Computed values

orthorhombic NaNbN2 (space group Pna21) by r2SCAN -> atomic volume 15.5 Å^3/atom
wurtzite LiBr by r2SCAN -> net magnetic moment μ 0.00 Bohr magnetons per atom
rhombohedral PtInAl (space group R-3m), wavelength: 633, thickness: 10 by PBEsol, from the optical spectrum -> ω_p,intra 7.49 eV
zinc blende ZnS (space group F-43m), carriers: holes by PBEsol, with the gap widened to HSE06's -> electronic dielectric constant with a scissor shift to the HSE06 band gap 5.2, total (electronic + ionic) dielectric constant with the gap shifted to that of HSE06 8.4
monoclinic BaI2·2H2O (space group C2/c) by at 0 K, the Pockels tensor -> largest linear electro-optic coefficient at constant strain 0.00 pm/V, maximum clamped EO figure of merit n³r/ε_r (ε_r in the field direction) 0.00 pm/V, clamped Pockels figure of merit n³r maximised over direction 0.0 pm/V
orthorhombic Zr3O3N2 (space group Cmcm) by r2SCAN -> density 5.06 g cm⁻³, energy relative to competing phases 7 meV/atom, crystal binding energy relative to isolated atoms 7.30 eV/atom
ZnTe (space group Pm-3m) by r2SCAN+rVV10 -> solar-weighted absorptance of a planar surface 25 %, −Re(ε)/Im(ε) at a wavelength of 633 nm 0.23, optical reflectivity at a wavelength of 633 nm 57 %, visible light transmittance of a film 10 nm thick 24 %, reflectance contrast between polarisations at 633 nm 0 points
orthorhombic HoFeO3, element: O by harmonic phonons (r2SCAN, with PBEsol+U's Born charges) -> 1D u_rms(O) at 0 K (r2SCAN) 0.0544 Å, 1D u_rms(O) at 298 K (r2SCAN) 0.075 Å
powellite (CaMoO4) by HSE06 -> calculated smallest valence-to-conduction band separation at the same k-point 4.86 eV; vs measured: band gap = 4.76 eV (single crystal, optical absorption edge)
trigonal La2GeF2 (space group P-3m1) by r2SCAN (remark: without LO-TO splitting) -> top zone-centre optical mode 264 cm⁻¹
trigonal KY2PS2 (space group P-3m1), temperature: 300 by r2SCAN -> r2SCAN Boltzmann-transport lattice thermal conductivity κ_l along the best-conducting direction at room temperature 7.19 W m-1 K-1, κ_L (avg., isotopically pure, 300 K, r2SCAN-BTE) 5.80 W m-1 K-1, relative weight of four-phonon processes in the scattering of heat-conducting phonons at room temperature (r2SCAN Boltzmann transport) 7 %, κ-weighted median phonon MFP (r2SCAN, BTE, 300 K) 25.2 nm
tetragonal Lu2Mg2Ru (space group I4/mmm) by r2SCAN -> density 7.37 g cm⁻³, energy relative to competing phases -5 meV/atom, crystal binding energy relative to isolated atoms 3.99 eV/atom, Fermi-level density of states 0.44 per eV per atom